Computed values

Hf2NiSi2 [Immm] | DFT (r2SCAN) | theoretical density: 10.17 g cm⁻³ | mean nearest-neighbor separation: 2.476 Å | lattice constant a: 3.651 Å | b lattice parameter: 5.187 Å | lattice constant c: 8.139 Å | ⟨d⟩ from the Ni site to its 4 NNs: 2.290 Å
LiTaF6 [C2/m] | DFT (r2SCAN) | theoretical density: 4.453 g cm⁻³ | mean nearest-neighbor separation: 1.918 Å | lattice constant a: 9.298 Å | b lattice parameter: 5.530 Å | lattice constant c: 5.356 Å | lattice parameter β (conventional cell): 125.2 deg
CoRu3Ni4 [P4/mmm] | DFT (PBEsol) | theoretical density: 10.69 g cm⁻³ | mean nearest-neighbor separation: 2.512 Å | lattice constant a: 2.543 Å | lattice constant c: 14.33 Å | ⟨d⟩ from the Ru site to its 12 NNs: 2.558 Å
Cd4Zn3Se7 [R3m] | DFT (r2SCAN) | theoretical density: 5.438 g cm⁻³ | mean nearest-neighbor separation: 2.533 Å | lattice constant a: 4.181 Å | lattice constant c: 72.52 Å | ⟨d⟩ from the Se site to its 4 NNs: 2.573 Å
GaSBr [C2/m] | HSE06+D3 | theoretical density: 3.636 g cm⁻³ | mean nearest-neighbor separation: 2.288 Å | lattice constant a: 14.42 Å | b lattice parameter: 3.703 Å | lattice constant c: 6.780 Å | lattice parameter β (conventional cell): 113.5 deg
K2NaRhI4Br2 [C2/m] | DFT (r2SCAN) | theoretical density: 3.826 g cm⁻³ | mean nearest-neighbor separation: 2.780 Å | lattice constant a: 13.17 Å | b lattice parameter: 7.907 Å | lattice constant c: 7.363 Å | lattice parameter β (conventional cell): 99.27 deg
Ge4SeTe3 [Cmmm] | DFT (r2SCAN) | theoretical density: 6.128 g cm⁻³ | mean nearest-neighbor separation: 2.912 Å | lattice constant a: 8.320 Å | b lattice parameter: 11.77 Å | lattice constant c: 4.164 Å | ⟨d⟩ from the Ge site to its 6 NNs: 2.943 Å
CuSiP2 [P-4m2] | DFT (r2SCAN) | theoretical density: 3.627 g cm⁻³ | mean nearest-neighbor separation: 2.257 Å | lattice constant a: 3.533 Å | lattice constant c: 5.634 Å | ⟨d⟩ from the Cu site to its 4 NNs: 2.264 Å
AgGaTe2 [R3m] | DFT (r2SCAN) | theoretical density: 5.735 g cm⁻³ | mean nearest-neighbor separation: 2.646 Å | lattice constant a: 4.477 Å | lattice constant c: 21.66 Å | ⟨d⟩ from the Ga site to its 4 NNs: 2.730 Å [experiment: AgGaTe2 (chalcopyrite, I-42d): density 6.05 g/cm³ (X-ray)]
MgCd2ZnTe4 [R3m] | hybrid DFT (HSE06) | theoretical density: 5.135 g cm⁻³ | mean nearest-neighbor separation: 2.764 Å | lattice constant a: 4.545 Å | lattice constant c: 44.74 Å | ⟨d⟩ from the Te site to its 4 NNs: 2.789 Å
Pt5AuIn2 [I4/mmm] | DFT (r2SCAN) | theoretical density: 17.68 g cm⁻³ | mean nearest-neighbor separation: 2.849 Å | lattice constant a: 5.735 Å | lattice constant c: 8.007 Å | ⟨d⟩ from the Pt site to its 12 NNs: 2.855 Å
HfSe [F-43m] | DFT (r2SCAN) | theoretical density: 8.165 g cm⁻³ | mean nearest-neighbor separation: 2.572 Å | lattice constant a: 5.939 Å | shortest interatomic distance involving Hf: 2.572 Å
Pd2Au [C2/c] | DFT (r2SCAN) | theoretical density: 14.32 g cm⁻³ | mean nearest-neighbor separation: 2.774 Å | lattice constant a: 8.350 Å | b lattice parameter: 4.873 Å | lattice constant c: 5.460 Å | lattice parameter β (conventional cell): 121.2 deg
LaSc2InN [P4/mmm] | DFT (r2SCAN) | theoretical density: 5.608 g cm⁻³ | mean nearest-neighbor separation: 2.530 Å | lattice constant a: 4.595 Å | lattice constant c: 5.015 Å | ⟨d⟩ from the La site to its 2 NNs: 2.507 Å
TaZr2Mn [Immm] | DFT (r2SCAN) | theoretical density: 9.572 g cm⁻³ | mean nearest-neighbor separation: 2.684 Å | lattice constant a: 3.240 Å | b lattice parameter: 4.744 Å | lattice constant c: 9.442 Å | ⟨d⟩ from the Zr site to its 14 NNs: 3.079 Å
ThCr2Si2-type SrCo2Si2 | DFT (r2SCAN) | theoretical density: 5.251 g cm⁻³ | mean nearest-neighbor separation: 2.432 Å | lattice constant a: 3.904 Å | lattice constant c: 10.86 Å | ⟨d⟩ from the Co site to its 4 NNs: 2.241 Å [experiment: a = 3.974 Å (powder X-ray diffraction)]